NbSn₂ (No. 181) was studied in DFT (r2SCAN), where its average volume per atom equals 20.7 A^3/atom. Experiment gives NbSn2 (Fddd) a volume of 22.19 Å³/atom (diffraction).

MgLaCu₂ (No. 225) was studied in DFT (r2SCAN), where its average volume per atom equals 20.3 A^3/atom.

Eu₂AgAuAs₂ (No. 187) (+3% [1-100] uniaxial strain) was studied in MACE-MPA-0 (machine-learned potential), where its average volume per atom equals 24.4 A^3/atom.

In₅GaP₃As₃ (No. 8) was studied in DFT (LDA), where its average volume per atom equals 25.3 A^3/atom.

Within DFT (PBEsol), SbNO (I212121) (-3% uniaxial strain along [001]) is found to have an average volume per atom of 19.7 A^3/atom.

Sn₂CdS₃ (No. 139) was studied in SCAN+rVV10, where its average volume per atom equals 23.4 A^3/atom.

Within DFT (r2SCAN), Zr₂WSi₂ (No. 127) (+0.8% (001) biaxial strain) is found to have an average volume per atom of 17.2 A^3/atom.

Within HSE06+D3, C10H12P2O4 (P-1) (at 2 GPa) is found to have an average volume per atom of 9.4 A^3/atom.

Ag₂CdGeSe₃Te (No. 8) was studied in hybrid DFT (HSE06), where its average volume per atom equals 28.0 A^3/atom.

Within PET-OMat-S (machine-learned potential), ordered SrMg₀.₅Hg₁.₅ (No. 8) is found to have an average volume per atom of 29.8 A^3/atom.

rock-salt CaO (Fm-3m) was studied in r2SCAN+rVV10, where its average volume per atom equals 13.8 A^3/atom. As measured, it has a volume of 13.92 Å³/atom (300 K, diffraction).

Within DFT (r2SCAN), Sc₄HfNi₅ (No. 123) is found to have an average volume per atom of 15.7 A^3/atom.